Calculations on Cd1 Hg3 Te8 Zn4 (P3m1, trigonal) with Stillinger-Weber (force field) yield a V/N of 30.9 A^3/atom.
When Cu1 Na1 Se1 (P4/nmm) is measured, the volume is 19.11 Å³/atom (diffraction). With vdW-DF3-opt2, we obtain for Cu1 Na1 Se1 (P63/mmc, hexagonal) a V/N of 19.8 A^3/atom.
Calculations on Ag1 Gd1 Mg2 (I4/mmm, tetragonal) with MACE-MPA-0 (machine-learned potential) yield a V/N of 22.6 A^3/atom.
In the lab, Fe3Ga (Pm-3m) shows a volume of 12.67 Å³/atom (diffraction). Calculations on D019 Fe3Ga with LDA yield a V/N of 11.1 A^3/atom.
As measured, C10H12N2O8S2 (P-1) at ambient pressure has a volume of 10.53 Å³/atom (diffraction). Calculations on C10H12N2O8S2 (P-1, triclinic) (at a pressure of 1 GPa) with r2SCAN+D3(BJ) yield a V/N of 9.6 A^3/atom.
Calculations on O4 Si1 Sr2 (I4/mmm, tetragonal) with BEEF-vdW yield a V/N of 12.5 A^3/atom.
With rev-vdW-DF2, we obtain for Se1 Te1 (C2/m, monoclinic) a V/N of 30.4 A^3/atom.
With r2SCAN, we obtain for Co1 P1 S1 (P213, cubic) a V/N of 13.1 A^3/atom.
Calculations on F3 Lu1 (Pm-3m, cubic) (uniaxially strained by +1.2% along [001]) with r2SCAN+D4 yield a V/N of 19.7 A^3/atom.
With PBEsol, we obtain for Co1 Ni5 Pd1 Pt1 (P4/mmm, tetragonal) a V/N of 11.6 A^3/atom.
Calculations on MgSn2HgSe4 (Imma) (Imma order with 46% unlike pairs) with PBEsol yield a V/N of 24.1 A^3/atom.
With r2SCAN, we obtain for Al3 Cr4 Ta1 (P4/mmm, tetragonal) a V/N of 14.3 A^3/atom.